1. Pd3Ti2Mg in P4/mmm, in the MgSc2Pd3 lattice: LDA+SOC total magnetic moment per atom 0.0 Bohr magnetons per atom
2. NbB3 in R-3m: hybrid DFT (HSE06) elastic tensor component C33 427.8 GPa, elastic tensor component C44 194.9 GPa, νH 0.182, longitudinal sound velocity vl (polycrystalline) 9.914 km s⁻¹, transverse sound velocity vt of the polycrystalline aggregate 6.180 km s⁻¹, ΘD (elastic) 947.0 K
3. CaCd2In in Fm-3m: DFT (PBEsol) νH 0.368
4. ZrPtSe2Te2 in P3m1: r2SCAN+D3(BJ) cell volume per atom 26 A^3/atom
5. Al3NPAs in P3m1, -1% uniaxial strain parallel to [1-100]: r2SCAN+D4 cell volume per atom 17 A^3/atom
6. LaYO3 in P21/m: DFT (r2SCAN) (remark: without LO-TO splitting) highest-frequency Γ mode without LO–TO splitting 549 1/cm
7. HfAg2 in P6/mmm: PET-OMat-S (machine-learned potential) arithmetic mean of the Voigt and Reuss shear moduli 38.91 GPa, modulus of elasticity (Hill average) 103.7 GPa, elastic tensor component C11 173.0 GPa, elastic tensor component C12 84.78 GPa, elastic tensor component C13 50.27 GPa, elastic tensor component C33 211.4 GPa
8. InAl in P-1, on the lattice of InSn: DFT (r2SCAN) density of states within about 0.2 eV of the Fermi energy 0.448 states/eV per atom, mean carrier speed at the Fermi energy 13.88 10⁵ m/s, direction-averaged Drude plasma frequency 10.44 eV, orientationally averaged ρλ figure of merit 7.228 10⁻¹⁶ Ω m²
9. t-ZrO2: DFT (PBEsol) arithmetic mean of the Voigt and Reuss shear moduli 76.84 GPa, modulus of elasticity (Hill average) 203.2 GPa, elastic tensor component C11 372.6 GPa, elastic tensor component C12 223.3 GPa, elastic tensor component C13 65.34 GPa; vs experiment: Young's modulus = 210 GPa (tetragonal, ceramic, approximate value, Y2O3-stabilised); ZrO2 (phase not stated): shear modulus = 95 GPa (ceramic, 298 K, dense, CaO-stabilised)
10. ZnCN2 in C2/m: MS-B86bl computed electronic band gap 2.3 eV; vs experiment: ZnCN2 (I-42d): band gap = 4.32 eV (indirect gap)
11. SnHgCl6 in R-3: DFT (LDA) K0 37 GPa
12. GaLuAg2Se2Te2 in C2: PET-MAD-S 1.6 (machine-learned potential) K0 45 GPa